First-principles data

compound; space group; case; functional; remark; result; expt.
ScO(OH); I4/m; -; DFT-r2SCAN; -; "density 2.69 g/cm³; energy relative to competing phases 52 meV per atom; cohesive energy 5.78 eV per atom"; ScO(OH) (orthorhombic, Cmcm): density = 3020 kg/m³
rhombohedral BaSr3Te2Se2; R-3m; (11-20) facet; DFT-r2SCAN; -; γ_surf 0.51 J/m²; -
monoclinic Lu2MnHf2N5; C2/m; -; DFT-r2SCAN; -; compression modulus 214 GPa; -
cubic NiPt; Fd-3m; (331) facet; DFT-r2SCAN; -; γ_surf 1.98 J/m²; -
NiCuAs2; P-3m1; (10-11) surface, no spin; DFT-r2SCAN; -; γ_surf 1.06 J/m²; -
tetragonal RbMnAs; P4/nmm; -; DFT-HSE06; -; calculated lowest direct bandgap 1.71 eV; -
Mg4In4SiTe12; C2; -; r²SCAN+rVV10; -; calculated energy gap 1.05 eV; -
trigonal Au2Zn; P-3m1; -; DFT-r2SCAN; -; "density 15.38 g/cm³; energy relative to competing phases 62 meV per atom; cohesive energy 2.89 eV per atom; total DOS at the Fermi energy 0.26 per eV per atom"; -
Sr29La2O32; C2/m; -; DFT-r2SCAN; -; cell volume per atom 17.5 Å3/atom; -
cubic CaB6 (calcium hexaboride); Pm-3m; (111) facet; RPBE; -; E_ads(N) from RPBE -0.47 eV; -
monoclinic K17CuC18O18N18; C2; -; DFT-r2SCAN; -; total magnetic moment per atom 0.00 μB/atom; -
FeRhIrGe; I-4m2; (112) surface; DFT-r2SCAN; -; γ_surf 1.51 J/m²; -
trigonal K4Li3Tl2Ga3F18; P-3m1; (0001) facet; DFT-r2SCAN; -; γ_surf 0.42 J/m²; -
monoclinic TlAuS2; C2/m; -; DFT-HSE06; -; cell volume per atom 28.6 Å3/atom; -
Li2CdGeO4; Pmn21; -; DFT-HSE06; -; total magnetic moment per atom 0.00 μB/atom; -
tetragonal HgCdGeS4; I-4; -; HSE06+D3; -; "calculated lowest direct bandgap 2.70 eV; bandgap calculated with spin–orbit coupling (SOC) 2.67 eV; density 5.07 g/cm³; energy relative to competing phases 10 meV per atom"; -
Pd19Ga2Te30Br6; P-1; -; r²SCAN+rVV10; -; ΔH_f -0.40 eV per atom; -
KBa7Bi3Se3; R3; -; r²SCANh; -; calculated energy gap 1.72 eV; -
hexagonal Fe6Ge2B; P-62m; -; DFT-r2SCAN; -; ΔH_f -0.10 eV per atom; -
rhombohedral Er2MgNi2; R-3; -; DFT-r2SCAN; 4f levels left out; calculated energy gap 0.00 eV; -
orthorhombic Rb2VSe3; Cmcm; -; r²SCAN+rVV10; -; "density 4.14 g/cm³; energy relative to competing phases 25 meV per atom; cohesive energy 3.68 eV per atom"; -
LiNi3Sn2; Pnnm; (210) surface, no spin; DFT-r2SCAN; perhaps lowered by a distortion; γ_surf 1.03 J/m²; -
monoclinic MnWO4 (manganese(II) tungstate); P2/c; -; r²SCAN+U; -; "largest local moment 4.18 Bohr magnetons; saturation magnetization 0.00 T; energy gain of the FM state over the most stable alternative spin configuration -6 meV per magnetic atom"; ordered moment = 4.5 μB (wolframite, monoclinic P2/c, for Mn, 9 K, neutron diffraction)
orthorhombic Zr5In7Ga5Sn3; Cccm; partner: Fe(001), face: (0 0 1); a learned potential, on a structure that it relaxed and DFT didn't; -; adhesion work with the iron (001) surface predicted by a machine-learned interatomic potential on its own optimized geometry, without DFT optimization 4.15 J/m²; -
trigonal Hf2Zr6N; P-3m1; (01-12) facet; DFT-r2SCAN; -; WF 3.70 eV; -
trigonal Al2GeTe; P3m1; -; DFT-r2SCAN; -; ΔH_f -0.10 eV per atom; -
NaZnSbSe4; I-4; -; r²SCAN+rVV10; -; total magnetic moment per atom 0.00 μB/atom; -
triclinic Lu7AgGe4O20; P-1; -; DFT-r2SCAN; -; ΔH_f -2.81 eV per atom; -
tetragonal Dy3Sc2Ga3O12; I4_1/acd; -; DFT-r2SCAN; 4f levels left out; calculated energy gap 4.46 eV; -
monoclinic CsIn2GaTh3Te3; C2/m; (001) facet, same orientation, cut at a different position; r²SCAN+rVV10; -; γ_surf 0.46 J/m²; -
monoclinic Ti12GeW2O32; C2; (001) facet; r²SCAN+rVV10; -; "ionization potential (semilocal DFT) 8.91 eV; E_vac − E_CBM (semilocal DFT) 7.49 eV"; -
monoclinic GaTa2Te2; C2/m; -; DFT-r2SCAN; -; cell volume per atom 25.7 Å3/atom; -